First-principles data

| Formula | Space group | Case | Functional | Remark | Result | experimental value |
|---|---|---|---|---|---|---|
| F | C2/m | under 4.5 GPa | optB86b-vdW | without LO-TO splitting | highest zone-center phonon 942 cm-1 | - |
| Mg6ZnAl intermetallic | Pm-3 | - | PET-OMAD-S (machine-learned potential) | without LO-TO splitting | highest zone-center phonon 385 cm-1 | - |
| rhombohedral perovskite KNbO3 | - | - | DFT (r2SCAN) | - | volume 13.0 Å³/atom | KNbO3 (P4mm): volume 12.98 Å³/atom (diffraction) |
| Ir3Co2 intermetallic | I4/mmm | - | PET-OMat-S (machine-learned potential) | - | volume 13.1 Å³/atom | - |
| CdHg2Zn3Te6 | P3m1 | - | vdW-DF-cx | - | volume 32.2 Å³/atom | - |
| Au2In5Sn3 intermetallic | P1 | - | r2SCAN+SOC | doubtful: it includes the strain energy of another functional's geometry | energy of mixing from AuSn4 and AuIn4 in the Ccce structure -13.69 meV/atom | - |
| Ca2SeF2 | I4/mmm | - | hybrid DFT (HSE06) | - | volume 17.7 Å³/atom | - |
| InAsO4 | I-4 | - | hybrid DFT (HSE06) | - | formation energy -1.42 eV/atom | InAsO4 (phase not stated): formation enthalpy -233.8 kcal/mol (298 K) |
| TiNiAl intermetallic | P6_3/mmc | - | PBEsol+SOC | - | density of states within about 0.2 eV of the Fermi level 0.793 states/eV per atom | - |
| cesium gold copper arsenide Cs4AuCuAs2 | C2/m | under 8 GPa | PBEsol+D3 | - | calculated smallest direct gap 0.640 eV | - |
| zinc blende Si0.5Ge0.5 | - | +1.2% (110) biaxial strain | MS2 | - | calculated band gap 0.86 eV | Si0.5Ge0.5 (alloy, amorphous): optical gap 1.43 eV (film, hydrogenated a-Si,Ge:H, about 50 at.% Ge, magnetron sputtered, Tauc plot) |
| LiRuF6 | P312 | - | r2SCAN+SOC | - | calculated band gap 1.83 eV | - |
| Cu2CdSiSeTe3 | Cm | - | DFT-LDA | - | bulk modulus 63 GPa | - |
| In4GaP4Bi | Imm2 | - | PET-OMat-S (machine-learned potential) | without LO-TO splitting | highest zone-center phonon 313 cm-1 | - |
| YZn3Ga4 intermetallic | P4/mmm | - | hybrid DFT (HSE06) | - | density of states within about 0.2 eV of the Fermi level 0.160 states/eV per atom | - |
| B5PAs3Sb | R3m | - | DFT (r2SCAN) | without LO-TO splitting | highest zone-center phonon 766 cm-1 | - |
| Pb2SnS2Te | P-3m1 | under 6 GPa | DFT (r2SCAN) | - | lowest optical phonon at the zone centre (negative if imaginary) 45.28 cm⁻¹ | - |
| FrCsAgInCl6 | F-43m | - | DFT (PBEsol) | doubtful | hole mass (harmonic mean over directions) 0.626 m_e | - |
| Nb3Co intermetallic | Fm-3m | - | optB88-vdW | - | density of states within about 0.2 eV of the Fermi level 0.888 states/eV per atom; mean Fermi velocity 3.000 10⁵ m/s; shear modulus (Hill average) 74.98 GPa; Young's modulus (Hill average) 198.4 GPa; elastic constant C11 313.4 GPa; elastic constant C12 124.3 GPa | - |
| RbLi2O3 | Imm2 | - | DSH | - | calculated band gap 6.30 eV | - |
| SO2 | P1 | under 2 GPa | PET-MAD-S 1.6+D3(BJ) (machine-learned potential) | - | lowest optical phonon at the zone centre (negative if imaginary) 75.75 cm⁻¹ | - |
| SnSi5C6 | C222 | - | GFN1-xTB (tight binding) | without LO-TO splitting | highest zone-center phonon 782 cm-1 | - |
| CaMg2Zn3 intermetallic | P4/mmm | - | MACE-MPA-0 (machine-learned potential) | - | elastic constant C44 33.10 GPa; Poisson's ratio (Hill average) 0.292 | - |
| barium iridium arsenide BaIr2As2 | I4/mmm | - | PET-MAD-S 1.6 (machine-learned potential) | - | elastic constant C44 30.32 GPa; Poisson's ratio (Hill average) 0.282; longitudinal speed of sound in a polycrystal 3.750 km/s; transverse speed of sound in a polycrystal 2.066 km/s; elastic Debye temperature 246.9 K | Debye temperature 202 K (polycrystal, calorimetric, T³ term of the heat capacity) |
| PbCu2O3 | Cmmm | on the lattice of BaCu2O3 | DFT-LDA | - | lowest optical phonon at the zone centre (negative if imaginary) -182.8 cm⁻¹ | - |
| Cd2SiS4 | I-42m | ε_[100] = +2%, uniaxial | DFT (PBEsol) | - | energy relative to the unstrained cell 0.883 meV/atom; uniaxial stress, positive in tension 0.602 GPa | - |
| SrYAlGa3 | R3m | - | vdW-DF2 | - | density of states within about 0.4 eV of the Fermi level 0.559 states/eV per atom; energy of mixing from SrYAl4 and SrYGa4 in the F-43m structure 0.741 meV/atom | - |
| MgAlBF8 | Cm | - | HSE06+D3(BJ) | - | bulk modulus 28 GPa | - |
| CaMg3C4N8 | R-3m | - | DFT (PBEsol) | - | hole mass (harmonic mean over directions) 0.981 m_e; shear modulus (Hill average) 26.37 GPa; Young's modulus (Hill average) 72.36 GPa; elastic constant C11 134.3 GPa; elastic constant C12 43.32 GPa; elastic constant C13 60.67 GPa | - |
| Zr4CN3 | R-3m | +4.5% shear strain between [0001] and [1-100] | DFT (r2SCAN) | - | mean distance to the nearest neighbour 2.277 Å; shortest distance from C to its first shell of neighbours 2.288 Å; longest distance from C to its first shell of neighbours 2.334 Å | - |
| wurtzite GaAs | P63mc | -3% biaxial strain in the (11-20) plane | hybrid DFT (HSE06) | - | strain normal to the (11-20) plane 1.896 % | - |
| CuBiOTe | P4/nmm | +1.5% axial strain along [100] at fixed cross-section | hybrid DFT (HSE06) | - | energy relative to the unstrained cell 1.887 meV/atom; uniaxial stress, positive in tension 2.042 GPa | - |